First-principles data

LAK run on tetragonal Cu2Ni5V (I4/mmm, No. 139) finished: mean density of states in a window of roughly ±0.2 eV centred on E_F = 0.687 states/eV per atom
SCAN run on hexagonal Al6Ga2Fe (P-62m, No. 189) (remark: doubtful: it includes the strain energy of another functional's geometry) finished: enthalpy of formation = -0.1 eV per atom
MACE-MPA-0 (machine-learned potential) run on monoclinic ordered Ga0.5Al0.5P0.25Sb0.75 (C2, No. 5) finished: bulk modulus K = 56 GPa
vdW-DF2 run on monoclinic Ag3Cl5 (C2/m, No. 12), uniaxially strained by +3% along [010] finished: volume per atom = 27 Å3/atom
evGW0@r²SCAN run on triclinic C4H4Br2 (P-1, No. 2), at the lattice parameters of C4H4I2 finished: calculated minimum direct band gap = 6.259 eV
PBEsol run on trigonal Mg2SiO4 (P-3m1, No. 164), -2.4% biaxial strain parallel to (0001), zero out-of-plane strain (remark: doubtful: two programs disagree under PBEsol) finished: total energy per atom referenced to zero strain = 11.06 meV/atom
HSE06 run on tetragonal ordered Sn0.2Si0.8 (I4_1/amd, No. 141) finished: calculated bandgap = 0.8 eV
PET-OMat-S (machine-learned potential) run on tetragonal AuFe2Y3 (P4/mmm, No. 123) finished: C44 = 26.45 GPa, Poisson's ratio (Hill) = 0.320, polycrystalline longitudinal sound velocity = 3.862 km s⁻¹, speed of sound (shear waves, polycrystal) = 1.989 km s⁻¹, Debye characteristic temperature from elastic data = 239.2 K
PBEsol run on tetragonal BaCs2F4 (I4/mmm, No. 139) finished: CBM effective mass = 0.48 m₀
SevenNet-l3i5 (machine-learned potential) run on Co2NiSn (P4/mmm) finished: C44 = 85.15 GPa, Poisson's ratio (Hill) = 0.332, polycrystalline longitudinal sound velocity = 5.075 km s⁻¹, speed of sound (shear waves, polycrystal) = 2.545 km s⁻¹, Debye characteristic temperature from elastic data = 360.8 K
HSE06 run on tetragonal ordered CaSe0.8Te0.2 (I4/m, No. 87) finished: calculated minimum direct band gap = 3.346 eV, harmonic mean of the directional hole effective masses = 0.400 m₀
LDA run on HfTiN (P4/nmm), on the lattice of HfCrN finished: mean density of states in a window of roughly ±0.2 eV centred on E_F = 0.723 states/eV per atom
TM run on tetragonal ordered CoRuGe0.5Si0.5 (P4mm, No. 99) (remark: doubtful) finished: volume per atom = 13 Å3/atom
rev-vdW-DF2 run on rhombohedral Ni3CoBaO8 (R-3m, No. 166) finished: net magnetization = 0.1 μ_B/atom
HSE06+D3 run on Pb4H6Cl10Si4 (P-1) finished: maximum first-shell Pb–neighbour separation r_max = 1.763 Å
rev-vdW-DF2 run on AsS2 (C2/m), +2% uniaxial strain along [010], other dimensions held finished: CBM effective mass = 0.45 m₀
EAM (force field) run on orthorhombic Al2Cu2AgPt3 (Pmmm, No. 47) (remark: doubtful: it relaxed to a cell whose proportions differ from the given one's by over 8%) finished: volume per atom = 14 Å3/atom
SevenNet-0 (machine-learned potential) run on trigonal Ni7PdGe4 (P-3m1, No. 164) finished: enthalpy of formation = -0.3 eV per atom
r²SCAN+D3(BJ) run on orthorhombic C6H13ClN2 (Cmc2_1, No. 36) (remark: doubtful: two programs disagree under rVV10) finished: unit-cell parameter a = 7.086 Å; vs lab value: a = 7.263, b = 10.065, c = 10.079 Å (120 K, diffraction, on the paper's own axes)
SevenNet-l3i5 (machine-learned potential) run on monoclinic RbAsBr4 (C2, No. 5) finished: G_VRH = 1.93 GPa, Hill Young's modulus E_H = 5.16 GPa, Poisson's ratio (Hill) = 0.334, polycrystalline longitudinal sound velocity = 1.566 km s⁻¹, speed of sound (shear waves, polycrystal) = 0.781 km s⁻¹, Debye characteristic temperature from elastic data = 75.12 K
PBEsol run on InGa2AuP4 (P-42m) finished: enthalpy of formation = -0.1 eV per atom
HSE06 run on orthorhombic ordered Zn0.75Mg0.25S (Cmmm, No. 65) finished: calculated minimum direct band gap = 0.822 eV, median ħω of optical transitions = 6.493 eV; vs lab value: Zn0.75Mg0.25S (alloy, P63mc): band gap = 3.95 eV (film, 300 K, optical transmission)
MEAM (force field) run on hexagonal Co7Ti (P-6m2, No. 187), (0001)-plane biaxial strain: -0.75% finished: total energy per atom referenced to zero strain = 1.488 meV/atom, average in-plane normal stress (+ tensile, − compressive) = -2.830 GPa
PBEsol run on orthorhombic Ag5ZnLa4 (Amm2, No. 38) finished: mean density of states in a window of roughly ±0.2 eV centred on E_F = 0.784 states/eV per atom, G_VRH = 18.88 GPa, Hill Young's modulus E_H = 50.78 GPa, Poisson's ratio (Hill) = 0.345, polycrystalline longitudinal sound velocity = 3.186 km s⁻¹, speed of sound (shear waves, polycrystal) = 1.551 km s⁻¹
PET-MAD-S 1.6 (machine-learned potential) run on tetragonal HfK2ClBr5 (I4mm, No. 107) finished: lowest zone-centre optic mode frequency (negative when imaginary) = -39.05 cm-1
PBEsol run on orthorhombic Al3Fe2Mn (Cmmm, No. 65) finished: volume per atom = 12 Å3/atom
MS1 run on Rb3TaTe4 (I-43m), +1.2% biaxial strain in the (001) plane finished: harmonic mean of the directional hole effective masses = 0.973 m₀, total energy per atom referenced to zero strain = 0.908 meV/atom, average in-plane normal stress (+ tensile, − compressive) = 0.295 GPa
HSE06 run on hexagonal Al3Co2Nb3 (P-62m, No. 189) finished: calculated bandgap = 0.0 eV
r2SCAN run on WAlF6 (Fm-3m) finished: ρ = 4.732 g/cm^3, average distance from each atom to its closest neighbor = 1.827 Å, unit-cell parameter a = 7.697 Å, ⟨d⟩ from the W site to its 6 NNs = 2.054 Å
r2SCAN run on rock-salt YS (Fm-3m, No. 225) finished: C44 = 26.19 GPa, Poisson's ratio (Hill) = 0.294, polycrystalline longitudinal sound velocity = 5.864 km s⁻¹, speed of sound (shear waves, polycrystal) = 3.167 km s⁻¹, Debye characteristic temperature from elastic data = 380.8 K; vs lab value: C44 = 30 GPa, Poisson's ratio = 0.284 (single crystal, isotropic average of ultrasonic single-crystal elastic constants), longitudinal speed of sound = 5.79 km/s (from the elastic constants, on a single crystal), transverse speed of sound = 3.18 km/s (from the elastic constants, on a single crystal), Debye temperature = 358 K (single crystal, calorimetric, low-temperature specific heat)
DD-RSH-CAM run on orthorhombic ordered In0.25Al0.75P0.25As0.75 (Pmm2, No. 25) finished: calculated bandgap = 1.9 eV
MS1 run on hexagonal AgHF2 (P6_3/mmc, No. 194), (0001)-plane biaxial strain: +2.4% finished: volume per atom = 15 Å3/atom